First-principles data

r²SCAN run on Ag2ClBr (Fmm2), (100) surface, 11.2 Å film finished: ionization potential (IP) = 6.41 eV
HSE run on akimotoite (magnesium metasilicate), C_O, 1 in 42 finished: ΔE_sub = 9.40 eV
r²SCAN run on orthorhombic GeRh2SiSr (#67), Sb_Si, 1 in 6 finished: density of states within about 0.4 eV of the Fermi energy = 0.514 states/eV per atom
GGA-PBEsol run on Ta2Nb4MoW5 (Cm) finished: formation energy per atom = -0.07 eV per atom
HSE run on Sr2SnO4 (Cmce), In substituting for Sr, 1 in 8 finished: lattice parameter along the a axis = 5.736 angstrom, unit cell dimension b = 12.48 angstrom, length of lattice vector c = 5.808 angstrom, atomic volume change ΔΩ/Ω0 = 0.231 %
HSE run on trigonal AlAsGaP(11-20) slab (#156), 7.8 Å film finished: computed Eg = 2.27 eV
r²SCAN run on Mg2SiO4 (P-3m1), In substituting for Si, 25% In finished: cell spin magnetic moment = 1 μB, maximum local spin moment = 0.264 μB
HSE run on monoclinic BaCuIr(100) slab (#12), 21.2 Å film finished: density of states within about 0.2 eV of the Fermi energy = 0.210 states/eV per atom
WC run on tetragonal AuCuSi2Sr(100) slab (#119), 8.5 Å film finished: density of states within about 0.2 eV of the Fermi energy = 0.375 states/eV per atom
GGA-PBEsol run on orthorhombic GeOZr3(110) slab (#63), 6.7 Å film finished: surface energy = 1.99 J/m2
GGA-PBEsol run on monoclinic AsCuKNa (#11), Zn_Cu, 1 in 8 finished: ΔE_sub = 0.39 eV
WC run on orthorhombic CoCrMgS4 (#74), P_S (next to 2 Co, 1 Cr and 1 Mg), 1 in 16 (remark: doubtful: it includes the strain energy of another functional's geometry) finished: ΔE_sub = 1.69 eV
GGA-PBEsol run on monoclinic Fe2Mn6Pd (#12) (remark: not the ground state; doubtful) finished: avg. distance from Mn to its 12 NNs = 2.486 angstrom
GGA-PBEsol run on rhombohedral BaCuSr2 (#160) finished: density of states within about 0.4 eV of the Fermi energy = 1.055 states/eV per atom
HISS+SOC run on tetragonal Ag2GeHgSe4(100) slab (#121), 5.9 Å film finished: computed Eg = 2.25 eV
HSE run on monoclinic gadolinium oxyorthosilicate finished: computed largest energy gap near the Fermi level = 6.370 eV, computed energy of the lowest unoccupied state relative to the highest occupied state = 6.370 eV, maximum local spin moment = 6.943 μB; vs lab value: band gap 5.95 eV
GGA-PBEsol run on tetragonal As2CuHo(100) slab (#129), 3.9 Å film finished: mean nearest-neighbour distance = 2.529 angstrom, geometric slab thickness excluding atomic radii = 3.416 angstrom, shortest interatomic contact = 2.372 angstrom
GGA-PBEsol run on tetragonal BrCl6Cs2Cu (#139) (remark: doubtful) finished: hole effective mass (harmonic mean over directions) = 0.463 m_0
r²SCAN+rVV10 run on Co6BSn2 (Fm-3m), (111) surface, 12.9 Å film finished: total magnetic moment per atom = 0.88 μB per atom
GGA-PBEsol run on tetragonal InSc6Zn (#123), B_i⁰, 32-atom cell (remark: doubtful: the cell, or its vacuum, may be too small for this result) finished: density of states within about 0.4 eV of the Fermi energy = 1.256 states/eV per atom
GGA-PBEsol run on monoclinic Au2Ge3InMg3 (#8) finished: density of states within about 0.4 eV of the Fermi energy = 0.322 states/eV per atom
r²SCAN run on trigonal InPd2S3 (#164), C_S, 1 in 18 finished: ΔE_sub = 3.52 eV
PET-OMat-S (machine-learned potential) run on Tl3In2I5 (C2/m), (100) surface, 14.0 Å film (remark: doubtful: the cells may differ in a second way, such as a distortion that only some of them made, so their differences needn't come from the stated change) finished: surface energy = 0.13 J/m2
r²SCAN+SOC run on Ag3Te (P63/mmc), (11-20) surface, 9.2 Å film (remark: doubtful: it includes the strain energy of another functional's geometry) finished: surface energy = 0.39 J/m2